DFT results

- (1 1 0)-oriented orthorhombic Cr₃CN surface in Cmcm, 10.5 Å thick film: LDA calculated band gap 0.00 eV
- rhombohedral Sc₈As₃PSe₄ in R3̄m, boron-on-selenium substitution (B_Se) (site 1 of 2), 1 out of 8: HISS density of states within about 0.4 eV of the Fermi level 0.234 states/eV per atom
- orthorhombic ordered CaPd₂Ge₁.₅Si₀.₅ in C222, hafnium-on-calcium substitution (Hf_Ca), 1 out of 6: BEEF-vdW density of states within about 0.4 eV of the Fermi level 0.473 states/eV per atom
- hexagonal SrCu₃Ge₂ in P6₃/mmc, nickel-on-copper substitution (Ni_Cu) (7-fold site), 1 out of 18: rev-vdW-DF2 density of states within about 0.4 eV of the Fermi level 0.391 states/eV per atom
- (0 1 0)-oriented monoclinic Sc₂MnFeCGe₂ surface in Cm, 3.7 Å thick film: LDA work function 4.19 eV
- orthorhombic MoMn₂B₄ in Immm, neutral boron vacancy (V_B) (9-fold site), 35 atoms per supercell, pure elements as reference: PET-OMat-S (machine-learned potential) defect formation energy 1.25 eV
- orthorhombic CaZrF₆ in Cmme, sodium-on-calcium substitution (Na_Ca), 1 out of 4: r2SCAN net spin moment of the cell 1 μB, largest spin moment on one atom 0.154 μB
- (1 1 0)-oriented cubic NaLi₂Sb surface in Fm3̄m, 12.0 Å thick film: PBEsol ionization energy 3.74 eV
- (1 0 0)-oriented orthorhombic AgInSe₂ surface, 7.3 Å thick film: r2SCAN+rVV10 ionization energy 6.00 eV
- LaZnAs₂, (100)-oriented film, around 8 Å in thickness, indices relative to the ordered structure's axes, outermost Zn exchanged for Ag: mBEEF work function 3.70 eV
- Sn5S6Se4 in C2/m, sheet, 2 layers: HSE06+D3 calculated band gap 1.80 eV; vs experimental value: bulk SnS1.2Se0.8 (alloy, P-3m1): optical gap = 1.71 eV (300 K, piezoreflectance)
- orthorhombic Ti₄InAg₅Al₆ in Fmmm: MACE-MPA-0 (machine-learned potential) bulk modulus 103 GPa
- monoclinic BaH₄O₂Br₂ in C2/c, nitrogen-on-oxygen substitution (N_O), 1 out of 16: r2SCAN+D3(BJ) (remark: doubtful: the result may have an error that comes from the set-up or the analysis) largest spin moment on one atom 0.302 μB
- FePdNi in I4mm: r2SCAN+rVV10 density of states within about 0.4 eV of the Fermi level 0.713 states/eV per atom, spin polarisation near the Fermi level -58.81 %, largest spin moment on one atom 3.172 μB
- Ta4Cr3C7 in R3, V substituting for Ta (site 1 of 2), 1 in 8: r2SCAN lattice constant a 8.146 Å, lattice constant c 7.521 Å, mean distance from the doped site to its 6 nearest neighbours 2.148 Å, change in volume per atom -1.619 %
- Z-phase NbCrN, selenium-on-nitrogen substitution (Se_N), 1 out of 8: AM05 density of states within about 0.4 eV of the Fermi level 0.454 states/eV per atom